Na4NiTeO6 (P-1): calculated and measured properties

Volume. Calculations give 11.41 Å³/atom with r2SCAN+U and 11.95 Å³/atom with PBE+U. Experiment gives 11.50 Å³/atom (293 K, diffraction).